Relaxed structures from a DFT study of interstitial Pd in ZnSe (F-43m)

They can include metastable forms and reference structures, such as a clean host or a free molecule. Learned potentials proposed many of the starting structures, and made any amorphous part.

A periodic cell (PdSe27Zn27, charge +2), relaxed in r2SCAN with forces of up to 0.16 eV/Å left:
55
Lattice="-8.4998 0 8.4998 0 8.4998 8.4998 -8.4998 8.4998 0" pbc="T T T"
Zn -8.5 8.501 0.003
Zn -2.774 0.218 2.781
Zn -5.682 2.886 2.827
Zn -2.814 5.613 2.825
Zn -5.711 8.324 2.795
Se -4.249 4.244 4.253
Se -7.143 6.978 4.262
Se -9.842 10.015 4.269
Zn -8.501 8.493 5.622
Zn -5.727 0.215 5.719
Zn -2.819 2.884 5.676
Zn -5.688 5.613 5.678
Zn -11.354 5.969 5.662
Zn -2.785 8.321 5.714
Zn -5.665 11.039 5.688
Se -7.115 4.215 7.098
Se -4.263 6.976 7.136
Se -9.886 7.129 7.118
Se -7.114 9.835 7.122
Se -12.733 10.011 7.148
Se -9.884 12.756 7.108
Zn -8.501 5.645 8.502
Zn -11.389 8.493 8.5
Zn -5.609 8.494 8.501
Zn -8.501 11.323 8.503
Zn -14.215 11.352 8.579
Zn -11.287 14.171 8.557
Se -9.884 4.214 9.907
Se -12.735 6.979 9.871
Se -7.112 7.131 9.885
Se -15.554 9.842 9.936
Se -9.884 9.834 9.887
Se -4.268 10.014 9.856
Se -7.115 12.757 9.897
Se -9.949 15.643 9.934
Se -12.732 12.73 10.07
Zn -5.644 5.965 11.332
Zn -11.333 11.04 11.317
Zn -16.892 11.348 11.293
Zn -8.575 14.183 11.279
Zn -8.499 8.491 11.386
Se -9.855 6.974 12.746
Se -7.158 10.016 12.736
Se -10.091 12.733 12.728
Se -12.752 15.903 12.746
Se -12.745 9.619 12.757
Se -15.408 12.728 12.779
Pd -12.751 12.751 12.751
Zn -8.611 11.35 14.209
Zn -16.922 14.179 14.223
Se -12.766 12.733 15.435
Se -9.943 9.843 15.571
Se -15.552 15.643 15.569
Zn -11.288 11.355 16.922
Zn -14.212 14.174 16.947

A periodic cell (PdSe27Zn27, charge +4), relaxed in r2SCAN with forces of up to 0.15 eV/Å left:
55
Lattice="-8.4998 0 8.4998 0 8.4998 8.4998 -8.4998 8.4998 0" pbc="T T T"
Zn -2.805 2.793 0.096
Zn -5.698 5.714 0.095
Zn -8.471 5.717 2.811
Zn -8.515 11.296 2.817
Zn -5.66 2.832 2.862
Zn -2.857 5.697 2.869
Se -7.055 7.108 4.234
Se -4.249 4.234 4.253
Se -9.935 9.869 4.251
Zn -2.84 2.83 5.643
Zn -5.644 5.697 5.635
Zn -8.498 8.502 5.636
Zn -0.03 5.717 5.689
Zn -11.217 5.701 5.87
Zn -5.808 11.343 5.889
Se -7.076 4.26 7.031
Se -4.235 7.122 7.024
Se -12.736 9.859 7.035
Se -7.133 9.85 7.142
Se -9.912 12.715 7.053
Se -9.854 7.111 7.154
Zn -5.698 2.793 8.405
Zn -2.802 5.718 8.403
Zn -8.5 5.606 8.504
Zn -11.372 8.501 8.507
Zn -5.622 8.503 8.498
Zn -8.501 11.363 8.503
Zn -8.499 16.974 8.502
Se -12.763 12.739 9.796
Se -7.141 7.113 9.854
Se -15.61 9.933 9.867
Se -9.863 9.851 9.867
Se -9.908 15.542 9.885
Se -9.922 4.259 9.974
Se -12.762 7.118 9.976
Se -4.259 9.86 9.974
Se -7.087 12.714 9.952
Zn -5.776 5.701 11.137
Zn -11.197 11.343 11.111
Zn -14.212 8.607 11.301
Zn -11.286 16.939 11.296
Zn -8.503 8.504 11.375
Se -12.753 10.099 12.748
Se -15.564 12.737 12.743
Se -9.948 7.11 12.773
Se -7.062 9.871 12.758
Pd -12.748 12.732 12.753
Se -9.937 12.738 12.762
Se -12.742 15.385 12.759
Zn -11.298 8.622 14.192
Zn -8.49 11.298 14.186
Zn -14.215 16.939 14.207
Se -9.888 9.93 15.638
Se -15.593 15.54 15.617
Se -12.733 12.736 15.705

A periodic cell (PdSe27Zn27), relaxed in r2SCAN with forces of up to 0.14 eV/Å left:
55
Lattice="-8.4998 0 8.4998 0 8.4998 8.4998 -8.4998 8.4998 0" pbc="T T T"
Zn -2.74 2.735 0.039
Zn -5.649 5.653 0.024
Zn -2.736 0.021 2.742
Zn -0.033 2.734 2.746
Zn -5.66 2.831 2.834
Zn -8.484 5.656 2.84
Zn -2.832 5.663 2.834
Zn -5.657 8.489 2.842
Se -4.248 4.243 4.252
Se -7.082 7.077 4.257
Se -9.912 9.898 4.251
Zn -5.66 0.026 5.661
Zn -8.492 2.842 5.663
Zn -2.832 2.831 5.662
Zn -11.242 5.725 5.707
Zn -5.668 5.666 5.67
Zn -0.022 5.658 5.654
Zn -8.497 8.501 5.664
Zn -2.84 8.491 5.66
Zn -5.72 11.243 5.712
Se -7.086 4.251 7.09
Se -9.9 7.124 7.129
Se -4.253 7.079 7.087
Se -12.748 9.923 7.089
Se -7.122 9.902 7.126
Se -9.924 12.74 7.085
Zn -5.662 2.841 8.493
Zn -8.505 5.659 8.508
Zn -2.837 5.659 8.487
Zn -11.347 8.536 8.535
Zn -5.66 8.504 8.501
Zn -8.533 11.351 8.535
Se -9.912 4.234 9.92
Se -12.744 7.081 9.93
Se -7.126 7.125 9.904
Se -15.559 9.871 9.884
Se -4.242 9.899 9.92
Se -7.081 12.738 9.928
Se -12.764 12.763 9.9
Se -9.875 15.546 9.88
Se -9.959 9.957 9.962
Zn -5.707 5.721 11.242
Zn -8.533 8.537 11.348
Zn -11.392 11.393 11.394
Se -9.927 7.082 12.748
Se -15.746 12.713 12.673
Se -12.707 15.738 12.697
Se -12.767 9.893 12.769
Se -7.087 9.924 12.752
Se -9.897 12.764 12.767
Pd -13.562 13.544 13.573
Se -9.879 9.871 15.565
Se -15.547 15.539 15.553
Se -12.672 12.702 15.753
Zn -16.951 16.952 16.955

A periodic cell (PdSe27Zn27, charge +1, net moment 1 μB), relaxed in r2SCAN with forces of up to 0.11 eV/Å left:
55
Lattice="-8.4998 0 8.4998 0 8.4998 8.4998 -8.4998 8.4998 0" pbc="T T T"
Zn -8.499 8.5 0.003
Zn -2.796 0.129 2.8
Zn -5.674 2.864 2.83
Zn -2.823 5.639 2.827
Zn -5.699 8.385 2.806
Se -4.249 4.247 4.253
Se -7.12 7.016 4.257
Se -9.875 9.972 4.26
Zn -8.499 8.498 5.629
Zn -5.705 0.128 5.702
Zn -2.827 2.863 5.673
Zn -5.678 5.639 5.676
Zn -11.324 5.877 5.69
Zn -2.797 8.383 5.703
Zn -5.682 11.136 5.695
Se -7.098 4.227 7.094
Se -4.253 7.017 7.118
Se -9.884 7.122 7.119
Se -7.108 9.863 7.114
Se -12.742 9.97 7.121
Se -9.9 12.754 7.096
Zn -8.502 5.64 8.502
Zn -11.376 8.498 8.503
Zn -5.623 8.498 8.5
Zn -14.195 11.34 8.547
Zn -8.5 11.343 8.502
Zn -11.304 14.165 8.543
Se -9.9 4.226 9.912
Se -12.744 7.019 9.888
Se -7.116 7.124 9.884
Se -15.567 9.872 9.93
Se -9.889 9.862 9.893
Se -4.257 9.971 9.884
Se -7.099 12.755 9.909
Se -9.932 15.615 9.93
Se -12.745 12.741 9.988
Zn -5.68 5.872 11.31
Zn -11.319 11.137 11.307
Zn -16.943 11.339 11.308
Zn -8.552 14.167 11.307
Zn -8.502 8.498 11.376
Se -7.124 9.973 12.745
Se -10.004 12.742 12.747
Se -12.753 15.786 12.748
Se -9.878 7.015 12.75
Se -12.746 9.712 12.755
Se -15.495 12.74 12.758
Pd -12.75 12.761 12.752
Zn -8.558 11.342 14.193
Zn -16.947 14.165 14.197
Se -12.753 12.741 15.516
Se -9.929 9.873 15.577
Se -15.567 15.615 15.575
Zn -11.306 11.341 16.956
Zn -14.194 14.166 16.96

A periodic cell (PdSe27Zn27, charge +3, net moment 1 μB), relaxed in r2SCAN with forces of up to 0.14 eV/Å left:
55
Lattice="-8.4998 0 8.4998 0 8.4998 8.4998 -8.4998 8.4998 0" pbc="T T T"
Zn -2.776 2.797 0.128
Zn -5.7 5.708 0.124
Zn -11.283 8.474 2.822
Zn -5.672 2.838 2.867
Zn -2.828 5.677 2.873
Se -7.094 7.081 4.231
Se -9.895 9.905 4.249
Se -4.249 4.241 4.252
Zn -2.829 2.838 5.637
Zn -5.673 5.676 5.629
Zn -8.496 8.501 5.641
Zn -11.298 5.734 5.887
Zn -5.713 11.295 5.927
Se -7.127 4.249 7.006
Se -4.255 7.106 7.013
Se -12.739 9.879 7.023
Se -9.88 12.726 7.033
Se -7.12 9.849 7.148
Se -9.869 7.113 7.15
Zn -5.724 2.798 8.373
Zn -2.798 5.711 8.375
Zn -8.499 5.612 8.503
Zn -11.39 8.501 8.501
Zn -5.607 8.501 8.503
Zn -8.501 11.361 8.503
Zn -8.498 16.985 8.503
Se -12.773 12.747 9.733
Se -7.127 7.115 9.857
Se -15.581 9.917 9.872
Se -9.878 9.851 9.861
Se -9.937 15.565 9.874
Se -9.872 4.248 9.997
Se -12.744 7.104 9.989
Se -4.258 9.879 9.983
Se -7.117 12.725 9.972
Zn -5.703 5.731 11.121
Zn -11.293 11.301 11.072
Zn -14.207 8.563 11.324
Zn -16.932 11.307 11.336
Zn -8.536 14.218 11.304
Zn -8.504 8.501 11.366
Se -10.052 12.734 12.732
Se -9.905 7.08 12.776
Se -7.104 9.906 12.757
Se -12.75 10.023 12.754
Se -15.447 12.73 12.775
Pd -12.747 12.731 12.754
Se -12.746 15.475 12.755
Zn -5.718 8.473 14.18
Zn -11.295 8.568 14.174
Zn -8.573 11.308 14.165
Zn -16.962 14.216 14.196
Se -9.917 9.913 15.634
Se -15.562 15.563 15.629
Se -12.728 12.738 15.768

A periodic cell (PdSe27Zn27, charge +1, net moment 1 μB), relaxed in r2SCAN:
55
Lattice="-8.4998 0 8.4998 0 8.4998 8.4998 -8.4998 8.4998 0" pbc="T T T"
Zn -5.668 5.66 0.015
Zn -8.479 8.479 0.029
Zn -5.664 2.839 2.845
Zn -8.48 5.655 2.846
Zn -2.883 5.659 2.836
Zn -11.297 8.482 2.848
Zn -5.662 8.479 2.84
Zn -8.49 11.27 2.837
Se -4.248 4.226 4.266
Se -7.067 7.068 4.26
Se -9.908 9.89 4.27
Zn -8.477 2.839 5.666
Zn -11.306 5.66 5.662
Zn -5.661 5.663 5.666
Zn -8.487 8.48 5.666
Zn -11.338 11.308 5.666
Zn -2.883 8.641 5.792
Zn -5.54 11.275 5.785
Zn -8.547 14.181 5.774
Se -7.059 4.229 7.081
Se -9.914 7.075 7.078
Se -4.226 7.064 7.098
Se -12.747 9.89 7.082
Se -7.077 9.909 7.087
Se -9.925 12.707 7.104
Zn -8.492 5.657 8.445
Zn -5.528 8.646 8.438
Zn -11.29 2.861 8.535
Zn -11.338 8.483 8.491
Zn -14.162 11.31 8.492
Zn -8.483 11.33 8.521
Zn -11.308 14.159 8.522
Se -7.018 7.133 9.758
Se -9.88 4.261 9.946
Se -12.752 7.072 9.912
Se -15.559 9.891 9.92
Se -9.923 9.898 9.905
Se -12.728 12.71 9.908
Se -7.072 12.732 9.925
Se -9.896 15.559 9.931
Se -4.192 9.938 9.959
Zn -8.491 8.588 11.337
Zn -11.304 11.332 11.345
Zn -14.041 14.218 11.264
Pd -8.058 6.023 11.754
Se -12.74 9.909 12.748
Se -10.058 7.125 12.807
Se -7.062 9.903 12.764
Se -15.518 12.577 12.817
Se -9.897 12.731 12.757
Se -12.721 15.575 12.762
Zn -14.162 16.977 14.17
Se -9.867 9.936 15.632
Se -12.7 12.759 15.625
Se -15.573 15.57 15.601

A periodic cell (PdSe27Zn27, charge +1, net moment 1 μB), relaxed in r2SCAN with forces of up to 0.14 eV/Å left:
55
Lattice="-8.4998 0 8.4998 0 8.4998 8.4998 -8.4998 8.4998 0" pbc="T T T"
Zn -2.818 2.809 0.036
Zn -8.419 5.816 2.684
Zn -5.645 2.834 2.811
Se -4.234 4.235 4.221
Se -7.051 7.085 4.233
Se -9.906 9.897 4.229
Zn -8.434 2.813 5.638
Zn -2.822 2.826 5.638
Zn -5.644 5.646 5.638
Zn -11.309 5.788 5.646
Zn -2.807 8.436 5.647
Zn -8.501 8.492 5.631
Zn -5.762 11.336 5.707
Se -12.728 9.898 7.05
Se -7.053 4.233 7.057
Se -9.876 7.059 7.086
Se -4.239 7.057 7.058
Se -7.081 9.861 7.082
Se -9.901 12.731 7.052
Zn -5.641 2.823 8.457
Zn -8.459 5.631 8.496
Zn -2.822 5.646 8.451
Zn -14.253 5.816 8.522
Zn -11.324 8.5 8.46
Zn -5.64 8.464 8.494
Zn -8.488 11.334 8.459
Se -9.932 15.611 9.837
Se -9.898 4.234 9.904
Se -7.046 7.039 9.909
Se -12.723 7.087 9.902
Se -15.594 9.926 9.858
Se -9.865 9.867 9.873
Se -4.248 9.888 9.908
Se -12.729 12.731 9.868
Se -7.069 12.742 9.879
Zn -14.228 8.478 11.222
Zn -11.236 11.35 11.189
Zn -8.498 2.821 11.315
Zn -11.32 5.649 11.313
Zn -8.456 8.467 11.315
Zn -2.822 8.504 11.313
Zn -14.128 14.12 11.326
Se -9.893 7.058 12.714
Se -12.752 9.788 12.697
Se -7.051 9.895 12.71
Se -15.584 12.729 12.727
Se -9.728 12.766 12.656
Se -12.746 15.583 12.719
Pd -11.808 11.867 13.655
Zn -8.498 5.647 14.132
Zn -5.645 8.508 14.133
Se -9.94 9.939 15.522
Se -15.612 15.615 15.522
Se -12.808 12.752 15.735
Zn -8.52 8.547 16.934

A periodic cell (PdSe27Zn27), relaxed in r2SCAN:
55
Lattice="-8.4998 0 8.4998 0 8.4998 8.4998 -8.4998 8.4998 0" pbc="T T T"
Zn -0.129 2.878 2.903
Zn -2.813 5.571 2.898
Se -7.096 7.102 4.23
Se -4.295 4.214 4.254
Se -9.974 9.89 4.26
Zn -0.133 5.562 5.582
Zn -5.694 5.688 5.638
Zn -2.903 2.798 5.677
Zn -8.516 8.498 5.651
Se -7.103 4.268 7.05
Se -4.267 7.093 7.047
Se -9.932 7.078 7.054
Se -12.801 9.888 7.084
Se -7.1 9.918 7.051
Se -9.975 12.708 7.075
Zn -5.69 2.882 8.483
Zn -8.521 5.675 8.473
Zn -2.856 5.695 8.468
Zn -11.334 8.496 8.494
Zn -5.689 8.507 8.466
Zn -8.515 11.329 8.478
Zn -2.867 11.342 8.477
Pd -14.714 7.955 8.968
Se -9.942 4.241 9.887
Se -7.103 7.081 9.888
Se -9.928 9.926 9.895
Se -4.277 9.916 9.885
Se -7.102 12.741 9.873
Se -12.756 12.775 9.889
Se -9.952 15.606 9.882
Se -12.598 7.035 9.977
Se -15.649 10.096 9.959
Zn -5.697 5.671 11.303
Zn -8.521 8.505 11.3
Zn -2.874 8.501 11.301
Zn -5.703 11.337 11.291
Zn -11.332 11.371 11.295
Zn -8.488 14.219 11.264
Zn -14.156 8.545 11.371
Se -9.942 7.077 12.717
Se -12.734 9.946 12.733
Se -7.112 9.927 12.706
Se -15.61 12.736 12.726
Se -9.91 12.784 12.696
Se -12.775 15.579 12.713
Zn -11.343 8.507 14.135
Zn -5.714 8.495 14.112
Zn -14.186 11.336 14.134
Zn -8.51 11.371 14.116
Zn -11.336 14.187 14.114
Se -15.712 15.542 15.362
Se -9.95 9.961 15.527
Se -12.748 12.743 15.526
Zn -14.182 14.101 16.91
Zn -8.596 8.575 16.962

A periodic cell (PdSe27Zn27), relaxed in r2SCAN with forces of up to 0.17 eV/Å left:
55
Lattice="-8.4998 0 8.4998 0 8.4998 8.4998 -8.4998 8.4998 0" pbc="T T T"
Zn -8.376 5.838 2.71
Zn -2.848 0.038 2.84
Zn -5.66 2.859 2.841
Zn -0.063 2.877 2.898
Zn -2.817 5.644 2.886
Se -4.258 4.257 4.282
Se -7.047 7.158 4.291
Se -9.943 9.93 4.287
Zn -8.476 2.934 5.609
Zn -11.27 5.729 5.613
Zn -5.672 0.03 5.663
Zn -0.057 5.64 5.653
Zn -5.659 5.712 5.679
Zn -8.498 8.54 5.692
Zn -11.373 11.335 5.712
Se -7.076 4.299 7.083
Se -9.908 7.119 7.092
Se -4.238 7.13 7.08
Se -12.776 9.917 7.122
Se -7.071 9.955 7.086
Se -9.939 12.751 7.103
Zn -11.327 2.881 8.512
Zn -5.674 2.898 8.511
Zn -8.496 5.711 8.505
Zn -2.844 5.705 8.497
Zn -11.319 8.534 8.519
Zn -5.659 8.544 8.501
Zn -8.494 11.359 8.509
Pd -15.079 7.628 9.418
Se -9.91 4.28 9.923
Se -7.075 7.12 9.919
Se -9.903 9.95 9.924
Se -4.24 9.953 9.914
Se -15.612 10.072 9.944
Se -7.046 12.747 9.893
Se -12.745 12.796 9.92
Se -9.954 15.652 9.886
Se -12.64 7.095 9.966
Zn -5.667 5.708 11.338
Zn -8.492 8.537 11.339
Zn -11.269 11.436 11.317
Zn -14.097 8.64 11.46
Se -9.91 7.102 12.749
Se -7.075 9.949 12.749
Se -9.831 12.873 12.671
Se -12.677 10.028 12.775
Se -15.585 12.776 12.751
Se -12.748 15.615 12.75
Zn -11.322 8.527 14.151
Zn -14.174 11.382 14.169
Se -9.939 10.027 15.509
Se -12.68 12.771 15.521
Se -15.63 15.594 15.474
Zn -8.627 8.636 16.931
Zn -14.09 14.091 16.919

A periodic cell (PdSe27Zn27, charge +3, net moment 1 μB), relaxed in r2SCAN:
55
Lattice="-8.4998 0 8.4998 0 8.4998 8.4998 -8.4998 8.4998 0" pbc="T T T"
Pd -1.47 1.409 1.366
Zn -8.502 5.672 2.836
Zn -2.915 5.707 2.849
Zn -5.721 8.488 2.838
Zn -5.707 2.876 2.855
Se -4.281 4.251 4.242
Se -7.114 7.066 4.246
Se -9.952 9.906 4.233
Zn -8.49 2.88 5.611
Zn -11.313 5.671 5.646
Zn -5.702 5.66 5.647
Zn -0.088 5.67 5.644
Zn -2.908 8.49 5.636
Zn -5.71 11.296 5.638
Zn -2.906 2.871 5.682
Zn -8.5 8.486 5.666
Se -7.12 4.251 7.058
Se -9.956 7.086 7.074
Se -4.289 7.066 7.051
Se -12.79 9.9 7.072
Se -7.113 9.908 7.08
Se -9.948 12.731 7.078
Zn -5.698 2.871 8.445
Zn -8.497 5.701 8.448
Zn -2.901 5.665 8.454
Zn -11.368 8.517 8.491
Zn -5.688 8.483 8.453
Zn -8.538 11.332 8.494
Zn -5.705 14.172 8.526
Se -9.956 4.251 9.897
Se -12.796 7.089 9.895
Se -7.113 7.09 9.901
Se -15.658 9.907 9.888
Se -9.95 9.903 9.897
Se -4.246 9.903 9.91
Se -12.785 12.728 9.894
Se -7.114 12.728 9.904
Se -9.953 15.584 9.895
Zn -5.703 5.67 11.268
Zn -8.539 8.518 11.305
Zn -11.365 11.33 11.299
Zn -16.957 11.463 11.429
Zn -11.468 16.891 11.461
Se -9.949 7.09 12.725
Se -12.791 9.907 12.715
Se -7.11 9.899 12.728
Se -9.95 12.731 12.715
Se -15.572 12.792 12.78
Se -12.831 15.506 12.784
Zn -5.697 8.52 14.148
Se -12.844 12.797 15.5
Se -15.567 15.505 15.508
Se -9.945 9.91 15.57
Zn -16.916 16.89 16.838
Zn -11.476 11.483 16.864

A periodic cell (PdSe27Zn27, charge +2, net moment 2 μB), relaxed in r2SCAN:
55
Lattice="-8.4998 0 8.4998 0 8.4998 8.4998 -8.4998 8.4998 0" pbc="T T T"
Zn -2.803 2.804 0.021
Zn -5.699 5.708 0.03
Zn -2.799 0.013 2.799
Zn -5.659 2.84 2.846
Zn -0.02 2.803 2.803
Zn -8.474 5.707 2.806
Zn -2.844 5.663 2.847
Se -4.25 4.242 4.252
Se -7.07 7.077 4.253
Se -9.922 9.908 4.256
Zn -8.5 8.499 5.626
Zn -5.702 0.013 5.705
Zn -8.483 2.804 5.7
Zn -2.842 2.841 5.656
Zn -5.656 5.663 5.657
Zn -0.028 5.707 5.698
Zn -11.221 5.779 5.787
Zn -5.797 11.244 5.794
Se -7.072 4.246 7.076
Se -9.86 7.124 7.144
Se -4.249 7.077 7.073
Se -12.743 9.911 7.077
Se -7.133 9.851 7.137
Se -9.921 12.735 7.081
Zn -5.698 2.803 8.481
Zn -8.5 5.615 8.501
Zn -2.801 5.709 8.473
Zn -11.378 8.5 8.502
Zn -5.622 8.5 8.501
Zn -8.499 11.366 8.502
Zn -8.499 16.995 8.501
Se -9.925 4.247 9.93
Se -12.748 7.076 9.933
Se -7.138 7.124 9.862
Se -15.592 9.905 9.91
Se -9.865 9.852 9.867
Se -4.253 9.911 9.928
Se -12.746 12.739 9.915
Se -7.076 12.736 9.926
Se -9.908 15.577 9.913
Zn -5.78 5.777 11.217
Zn -11.206 11.244 11.206
Zn -14.195 8.506 11.308
Zn -8.5 8.5 11.377
Se -9.927 7.079 12.752
Se -12.749 9.943 12.753
Se -7.076 9.909 12.751
Se -15.585 12.741 12.752
Pd -12.749 12.748 12.753
Se -9.915 12.739 12.754
Se -12.748 15.555 12.754
Zn -11.307 8.509 14.195
Se -9.906 9.905 15.596
Se -12.751 12.739 15.59
Se -15.59 15.576 15.591

A periodic cell (PdSe27Zn27, charge +1, net moment 1 μB), relaxed in r2SCAN with forces of up to 0.13 eV/Å left:
55
Lattice="-8.4998 0 8.4998 0 8.4998 8.4998 -8.4998 8.4998 0" pbc="T T T"
Zn -8.468 8.464 0.004
Zn -5.652 2.905 2.822
Zn -2.822 5.642 2.83
Zn -11.2 8.483 2.751
Zn -5.646 8.457 2.826
Zn -8.464 11.286 2.832
Se -7.062 7.036 4.239
Se -9.882 9.869 4.239
Se -4.227 4.22 4.253
Zn -8.472 8.46 5.646
Zn -11.34 11.26 5.638
Zn -8.509 14.104 5.649
Zn -5.649 5.645 5.656
Zn -2.826 8.466 5.653
Zn -5.647 11.282 5.65
Zn -8.536 2.936 5.766
Zn -11.223 5.586 5.76
Zn -14.217 8.481 5.776
Se -7.032 4.239 7.123
Se -4.222 7.03 7.064
Se -9.866 7.057 7.108
Se -12.734 9.871 7.098
Se -7.073 9.873 7.061
Se -9.919 12.68 7.058
Zn -11.208 2.926 8.438
Zn -5.661 8.45 8.436
Zn -8.445 5.67 8.527
Zn -11.326 8.453 8.507
Zn -14.141 11.282 8.518
Zn -8.505 11.276 8.473
Zn -11.329 14.102 8.469
Zn -5.645 14.127 8.506
Se -4.184 9.905 9.741
Se -9.858 4.239 9.941
Se -12.738 7.031 9.915
Se -7.034 7.066 9.943
Se -15.563 9.865 9.915
Se -9.915 9.873 9.905
Se -12.723 12.696 9.909
Se -7.086 12.693 9.888
Se -9.884 15.501 9.882
Zn -8.541 8.45 11.321
Zn -11.326 11.282 11.328
Zn -14.158 14.076 11.324
Zn -8.466 14.13 11.33
Pd -5.154 8.944 11.814
Se -12.734 9.868 12.743
Se -9.905 12.716 12.733
Se -9.915 7.03 12.755
Se -7.228 9.901 12.8
Se -15.57 12.692 12.755
Se -12.705 15.397 12.791
Se -9.889 9.866 15.583
Se -12.742 12.709 15.573
Se -15.592 15.499 15.59

A periodic cell (PdSe27Zn27, charge +1, net moment 1 μB), relaxed in r2SCAN:
55
Lattice="-8.4998 0 8.4998 0 8.4998 8.4998 -8.4998 8.4998 0" pbc="T T T"
Zn -2.855 0.146 2.926
Zn -5.517 2.779 2.933
Zn -8.525 5.717 2.922
Se -7.048 7.094 4.24
Se -4.188 4.276 4.262
Se -9.851 9.954 4.267
Zn -5.51 0.146 5.572
Zn -8.465 2.845 5.657
Zn -11.286 5.675 5.655
Zn -5.652 5.678 5.657
Zn -8.461 8.501 5.663
Zn -11.277 11.376 5.668
Se -4.24 7.096 7.049
Se -7.06 4.25 7.062
Se -9.88 7.08 7.063
Se -12.682 9.95 7.089
Se -7.039 9.908 7.051
Se -9.865 12.773 7.081
Zn -14.028 5.728 8.406
Zn -8.491 0.111 8.478
Zn -11.298 2.86 8.485
Zn -5.651 2.855 8.475
Zn -8.467 5.677 8.481
Zn -2.868 5.673 8.463
Zn -11.284 8.5 8.48
Zn -5.647 8.503 8.48
Zn -8.479 11.278 8.468
Pd -8.026 14.497 8.921
Se -9.885 4.257 9.892
Se -12.708 7.099 9.896
Se -7.054 7.089 9.896
Se -15.556 9.932 9.899
Se -9.897 9.911 9.903
Se -4.216 9.921 9.89
Se -6.989 12.567 9.948
Se -12.735 12.746 9.896
Se -10.036 15.65 9.919
Zn -8.466 2.871 11.306
Zn -11.295 5.683 11.298
Zn -5.647 5.682 11.296
Zn -14.149 8.507 11.297
Zn -8.475 8.502 11.299
Zn -11.326 11.332 11.297
Se -9.9 7.098 12.712
Se -12.735 9.916 12.717
Se -7.059 9.917 12.727
Se -9.9 12.727 12.732
Se -15.548 12.762 12.72
Se -12.709 15.577 12.733
Zn -8.475 5.689 14.095
Zn -11.325 8.508 14.126
Zn -14.151 11.337 14.122
Se -15.53 15.667 15.422
Se -9.916 9.932 15.541
Se -12.714 12.735 15.539

A periodic cell (PdSe27Zn27), relaxed in r2SCAN with forces of up to 0.15 eV/Å left:
55
Lattice="-8.4998 0 8.4998 0 8.4998 8.4998 -8.4998 8.4998 0" pbc="T T T"
Zn -5.644 5.654 0.02
Zn -2.724 2.718 0.058
Zn -2.734 0.027 2.74
Zn -0.052 2.716 2.729
Zn -5.661 2.837 2.834
Zn -8.487 5.654 2.843
Zn -2.832 5.668 2.835
Zn -5.653 8.49 2.845
Se -4.245 4.243 4.25
Se -7.078 7.074 4.253
Se -9.91 9.893 4.257
Zn -0.019 5.659 5.648
Zn -5.658 0.039 5.659
Zn -8.496 2.849 5.659
Zn -2.83 2.836 5.664
Zn -11.293 5.693 5.682
Zn -5.664 5.664 5.668
Zn -8.49 8.489 5.672
Zn -2.845 8.493 5.655
Zn -5.696 11.275 5.689
Se -7.084 4.25 7.087
Se -9.911 7.099 7.101
Se -4.25 7.077 7.084
Se -12.742 9.927 7.092
Se -7.101 9.906 7.104
Se -9.919 12.743 7.085
Zn -5.657 2.849 8.496
Zn -8.496 5.674 8.5
Zn -2.842 5.656 8.489
Zn -11.335 8.52 8.515
Zn -5.667 8.496 8.496
Zn -8.515 11.343 8.516
Se -9.908 4.243 9.916
Se -12.741 7.087 9.927
Se -7.097 7.101 9.915
Se -15.554 9.872 9.883
Se -9.934 9.936 9.938
Se -4.248 9.895 9.92
Se -7.082 12.74 9.923
Se -12.754 12.757 9.915
Se -9.878 15.545 9.882
Zn -5.679 5.692 11.295
Zn -8.513 8.52 11.337
Zn -11.361 11.363 11.362
Se -15.76 12.708 12.648
Se -9.924 7.088 12.745
Se -7.089 9.928 12.746
Se -12.704 15.732 12.699
Se -12.758 9.905 12.759
Se -9.913 12.757 12.757
Pd -13.753 13.678 13.763
Se -9.879 9.872 15.56
Se -15.551 15.553 15.557
Se -12.648 12.699 15.766
Zn -16.96 16.962 16.962

A periodic cell (PdSe27Zn27), relaxed in r2SCAN with forces of up to 0.17 eV/Å left:
55
Lattice="-8.4998 0 8.4998 0 8.4998 8.4998 -8.4998 8.4998 0" pbc="T T T"
Zn -0.044 0.035 0.009
Zn -2.945 2.942 0.125
Pd -4.667 4.666 1.866
Se -7.03 7.014 4.215
Se -9.868 9.856 4.238
Se -4.184 4.185 4.346
Zn -8.438 8.437 5.626
Zn -8.543 2.826 5.721
Zn -5.629 5.622 5.662
Zn -14.136 8.473 5.675
Zn -2.841 8.538 5.721
Zn -11.262 11.246 5.681
Zn -8.497 14.122 5.671
Se -7.059 4.216 7.08
Se -9.867 7.038 7.051
Se -4.23 7.047 7.084
Se -12.726 9.88 7.084
Se -7.048 9.858 7.055
Se -9.901 12.704 7.087
Zn -11.262 8.481 8.442
Zn -8.494 11.247 8.447
Zn -8.457 5.644 8.486
Zn -5.645 8.457 8.492
Zn -14.151 11.309 8.498
Zn -11.317 14.142 8.498
Se -9.841 4.248 9.941
Se -7.065 7.056 9.92
Se -12.718 7.15 9.871
Se -15.564 9.889 9.913
Se -9.899 9.879 9.909
Se -12.736 12.721 9.914
Se -7.16 12.697 9.868
Se -9.902 15.548 9.912
Se -4.261 9.842 9.951
Zn -14.145 8.479 11.32
Zn -8.488 8.476 11.319
Zn -16.96 11.301 11.334
Zn -11.317 11.311 11.321
Zn -14.15 14.145 11.331
Zn -8.486 14.132 11.316
Zn -11.306 16.958 11.33
Zn -11.179 5.734 11.384
Zn -5.732 11.188 11.423
Se -12.733 9.891 12.736
Se -9.901 12.716 12.74
Se -9.88 7.121 12.818
Se -7.135 9.859 12.819
Se -15.567 12.729 12.751
Se -12.738 15.555 12.752
Zn -14.148 11.301 14.141
Zn -11.306 14.143 14.142
Se -12.765 12.752 15.528
Se -15.64 15.616 15.557
Se -9.986 9.971 15.661
Zn -14.235 14.214 16.874
